DFT results

With HSE06, we obtain for WMo2C3 (tungsten molybdenum carbide) (space group Cm) a computed band-gap energy of 0.00 eV.
With r²SCAN, we obtain for La7Zn intermetallic (space group Fm-3m) a mass density of 6.524 g/cm^3, a nearest-neighbor distance averaged over all atoms of 3.601 Å, a unit-cell edge length a of 10.19 Å and a mean distance d_avg of the 12 nearest atoms from the Zn site of 3.601 Å.
Calculations on Zn2ScPd3 intermetallic (space group P4/mmm) with HSE06 yield a mean density of states in a window of roughly ±0.2 eV centred on EF of 0.243 states/eV per atom.
Calculations on K2Na2SnO4 (potassium sodium tin oxide) (space group C2/m) with PET-OMat-S (machine-learned potential) yield a volume of 16.6 Å3/atom.
Calculations on In6WO12 (indium tungsten oxide) (space group R-3) ((0001) in-plane biaxial strain of +3%) with HSE06 yield a computed band-gap energy of 3.44 eV.
With r2SCAN+rVV10+SOC, we obtain for Ta4NiIr7 intermetallic (space group C2/m) ((001) in-plane biaxial strain of -2%) a volume of 14.5 Å3/atom.
Calculations on Ca3Zn intermetallic (space group Pm-3m) (using the Ca3Mg cell parameters) with PBEsol yield a mean density of states in a window of roughly ±0.2 eV centred on EF of 1.230 states/eV per atom.
With DSH, we obtain for scheelite yttrium niobate a computed band-gap energy of 6.47 eV. Measurements on YNbO4 (C2/c) find an optical gap of 4.3 eV (luminescence excitation spectrum).
With r²SCAN, we obtain for Sc2SSeH2 (space group P-3m1) a computed minimum direct band gap of 1.290 eV.
Calculations on ordered Ga0.75Al0.25Sb (space group Amm2) (+1.2% axial strain in the [001] direction) with PBEsol yield a strain-induced change in total energy of 0.744 meV atom⁻¹ and a uniaxial tensile stress (negative in compression) of 0.701 GPa.
With PBEsol, we obtain for ZrPd2Zn3 intermetallic (space group P4mm) (using the TiPd2Zn3 cell parameters) (remark: without LO-TO splitting) an ω_max(Γ) of 236 1/cm.
With WC, we obtain for CsK2Cu3As2 (cesium potassium copper arsenide) (space group R-3m) a volume of 24.8 Å3/atom.
Calculations on Ti2WIn intermetallic (space group P4/mmm) with r²SCAN yield a volume of 17.4 Å3/atom.
With GFN1-xTB (tight binding), we obtain for V4C3O (space group Cmmm) a volume of 8.8 Å3/atom.
Calculations on Rb2AuI (rubidium gold iodide) (space group P4/mmm) with BEEF-vdW yield a lowest q = 0 optical phonon frequency ν_opt (minus sign if imaginary) of 32.08 1/cm.
Calculations on ScCuS2 (scandium copper sulfide) (space group P3m1) with HSE06 yield a computed band-gap energy of 1.99 eV. When ScCuS2 (P3m1) is measured, the band gap is 2.05 eV (powder, diffuse reflection spectroscopy).
With SOGGA11, we obtain for FeSi-type ruthenium monosilicide (space group P2_13) (-0.5% axial strain in the [110] direction) a computed band-gap energy of 0.17 eV. When unstrained RuSi (P213) is measured, the band gap is 0.31 eV (activated resistivity).
With PBEsol, we obtain for ordered Mg0.8Zn0.2Se (space group R3m) (-1.5% axial strain in the [1-100] direction) a lowest q = 0 optical phonon frequency ν_opt (minus sign if imaginary) of 29.59 1/cm.
Calculations on HgSiSbH (space group P3m1) with rev-vdW-DF2 yield a C33 of 11.56 GPa, a C44 of 4.08 GPa and a Poisson's ratio (Voigt–Reuss–Hill average) of 0.242.
With r2SCAN+rVV10+SOC, we obtain for ZnSbS3 (space group C2/m) a me* of 0.60 m_0.
With HSE06, we obtain for NiAs-type SnCu ((10-10) in-plane biaxial strain of -2.4%) (remark: without LO-TO splitting) an ω_max(Γ) of 254 1/cm.
With HSE06, we obtain for Nb2Ta intermetallic (space group C2/m) a computed band-gap energy of 0.00 eV.
With LDA, we obtain for CuGaSe2 (copper gallium diselenide) (space group P3m1) a volume of 21.4 Å3/atom. When CuGaSe2 (I-42d) is measured, the volume is 21.76 Å³/atom (293 K, diffraction).
Calculations on NiPdZn10 intermetallic (space group C2/m) with PET-OMat-S (machine-learned potential) yield an enthalpy of formation of -0.16 eV/atom.